Computed values

crystal & space group & system & functional & result & experiment \\
\hline
Li$_{9}$Mn$_{4}$Ti$_{3}$O$_{16}$ & #1 & - & r²SCAN & atomic volume 8.8 Å3/atom & - \\
Ba$_{4}$CaGaBi$_{2}$ & #140 & no spin & r²SCAN & crystallographic density D$_{x}$ 5.54 g/cm^3; cohesion energy 3.08 eV per atom; D(E$_{F}$) 0.096 per eV per atom & - \\
MnRhSi & #62 & - & r²SCAN & computed energy gap 0.00 eV & - \\
V2F9 & R-3 & - & r2SCAN+U & crystallographic density D$_{x}$ 2.38 g/cm^3; E$_{hull}$ (compound itself excluded from the hull) 77 meV/atom & - \\
LiTi2Tc & P4/mmm & - & r²SCAN & formation energy from the elements -0.10 eV per atom & - \\
Rb3YF6 & Fm-3m & - & r²SCAN & crystallographic density D$_{x}$ 3.49 g/cm^3; E$_{hull}$ (compound itself excluded from the hull) 57 meV/atom; cohesion energy 4.67 eV per atom & - \\
Ba3Ir4Sn4 & I-43m & - & PBE & crystallographic density D$_{x}$ 9.63 g/cm^3; E$_{hull}$ (compound itself excluded from the hull) -12 meV/atom; cohesion energy 4.80 eV per atom; D(E$_{F}$) 0.69 per eV per atom & - \\
LuZrRhZn & #129 & - & r²SCAN & incompressibility 111 GPa & - \\
Y4MgSe3S4 & Cm & - & r²SCAN & crystallographic density D$_{x}$ 3.94 g/cm^3; E$_{hull}$ (compound itself excluded from the hull) 63 meV/atom; cohesion energy 5.27 eV per atom & - \\
Sr$_{2}$FeVO$_{6}$ & #65 & - & r2SCAN+U & formation energy from the elements -2.67 eV per atom & - \\
half-Heusler NbFeSb & - & - & PBE & crystallographic density D$_{x}$ 8.50 g/cm^3; E$_{hull}$ (compound itself excluded from the hull) -131 meV/atom; cohesion energy 5.21 eV per atom & - \\
Mn3O4(OH)2 & C2/m & - & r2SCAN+U+rVV10 & total magnetic moment per atom 0.00 μ_B/atom & - \\
LaPd$_{4}$Sb$_{12}$ & #204 & - & r²SCAN & G 19 GPa; Young's modulus of elasticity 53 GPa & - \\
LaPd$_{3}$Pt$_{2}$ & #65 & - & r²SCAN & total magnetic moment per atom 0.00 μ_B/atom & - \\
TlInS$_{2}$ & #152 & - & r2SCANh & formation energy from the elements -0.61 eV per atom & - \\
Tl2AuSbSe3 & P213 & - & r2SCAN+rVV10 & formation energy from the elements -0.24 eV per atom & - \\
Li$_{6}$NiN$_{3}$ & #3 & - & r²SCAN & formation energy from the elements -0.31 eV per atom & - \\
RbMnFeF$_{6}$ & #129 & - & r2SCAN+U & crystallographic density D$_{x}$ 3.80 g/cm^3; E$_{hull}$ (compound itself excluded from the hull) 4 meV/atom & - \\
CdFeF$_{4}$ & #13 & - & r2SCAN+U & crystallographic density D$_{x}$ 5.10 g/cm^3; E$_{hull}$ (compound itself excluded from the hull) 36 meV/atom & - \\
ilmenite-type NaNbO$_{3}$ & - & - & PBE & crystallographic density D$_{x}$ 4.10 g/cm^3; E$_{hull}$ (compound itself excluded from the hull) -64 meV/atom; cohesion energy 6.01 eV per atom & NaNbO3 (orthorhombic, Pbcm): density 4.55 g/cm³ \\
NaMnF$_{3}$ & #1 & - & r²SCAN & total magnetic moment per atom 0.75 μ_B/atom & - \\
Ti2Ge3B2O13 & C2 & - & PBE & formation energy from the elements -2.16 eV per atom & - \\
MnO & #59 & - & r2SCAN+U & atomic volume 11.0 Å3/atom & MnO (Fm-3m): volume 10.97 Å³/atom (diffraction) \\
RuB & #63 & - & r²SCAN & formation energy from the elements -0.25 eV per atom & - \\
SrBiCuS$_{3}$ & #59 & - & r²SCAN & computed energy gap 0.00 eV & - \\
half-Heusler LiMgP & #216 & - & r2SCANh & computed lowest direct bandgap 3.62 eV; crystallographic density D$_{x}$ 1.93 g/cm^3; E$_{hull}$ (compound itself excluded from the hull) -90 meV/atom & - \\
MnU2O6 & P42/mnm & - & r2SCAN+U & formation energy from the elements -3.30 eV per atom & - \\
Rb2NaBiBr6 & Fm-3m & - & r2SCAN+rVV10 & formation energy from the elements -1.49 eV per atom & - \\
MgCoNi2B2 & P62 & - & r²SCAN & formation energy from the elements -0.34 eV per atom & - \\
URu2Sn & Fm-3m & - & PBE & largest site-resolved magnetic moment 1.75 μB; saturation magnetization 0.32 T; magnitude of the spin polarization at the Fermi level 86 %; energy gain of the FM state over the most stable alternative spin configuration 118.9 meV per magnetic atom & - \\
NaTlS$_{3}$ & #36 & no spin & r2SCAN+rVV10 & atomic volume 23.6 Å3/atom & - \\
RbCu$_{4}$Br$_{5}$ & #216 & - & HSEsol & atomic volume 26.7 Å3/atom & - \\